Computed values

compound, space group, case, method, remark, result, experimental value
sulvanite-type Cu3TaS4, -, (100) facet, r²SCAN, -, specific surface energy 0.49 J m⁻², -
rhombohedral MoCo, "R-3m, #166", -, r²SCAN, -, V/N 13.0 Å3/atom, -
tetragonal MnFe4B2P, "I4/mcm, #140", -, r²SCAN, -, V/N 9.8 Å3/atom, -
monoclinic Fe7Ti3O15, "Cc, #9", -, r2SCAN+U, -, G 78 GPa; modulus of elasticity 206 GPa, -
monoclinic ZrNi3P2, "C2/m, #12", -, r²SCAN, -, G 86 GPa; modulus of elasticity 225 GPa, -
hexagonal CaZnGe, "P63/mmc, #194", -, r²SCAN, -, net spin moment 0.00 Bohr magnetons per atom, -
monoclinic Cu(BF4)F, "C2/c, #15", -, r²SCAN, -, calculated density 3.29 g/cm3; decomposition energy (negative if stable) -34 meV per atom; E_coh per atom 4.60 eV per atom, -
triclinic Na4BaTi2Si10B2O30, "P-1, #2", -, r²SCAN, -, G 52 GPa; modulus of elasticity 129 GPa, -
rhombohedral Zn2Fe3CrO8, "R-3m, #166", -, r2SCAN+U, -, bulk modulus K 188 GPa, -
rhombohedral Y2Pt3Cu, "R-3m, #166", (10-17) facet, r²SCAN, -, work function φ 3.48 eV, -
cubic Hf3N4, -, -, r2SCANh, -, V/N 10.7 Å3/atom, volume = 10.75 Å³/atom (diffraction)
orthorhombic TlBi11In20Se48, "F222, #22", -, HSEsol, -, V/N 28.0 Å3/atom, -
NiGa3(NO2)4(NO3)16, P1, (100) surface, r2SCAN+rVV10, may be polar, specific surface energy 0.28 J m⁻², -
tetragonal BaAg9Zn2, "I41/amd, #141", "(110) facet, slab: large", RPBE, relaxed again to a volume 8% larger than its try's, Ead of H using RPBE 0.021 eV, -
orthorhombic TiW3, "Immm, #71", (110) facet, r²SCAN, -, specific surface energy 3.43 J m⁻², -
rock-salt SrO, "Fm-3m, #225", (100) facet, the study of adsorption in HSE06 (starting from r2SCAN+rVV10's structures), -, E_ads of CO (HSE06) -0.74 eV, -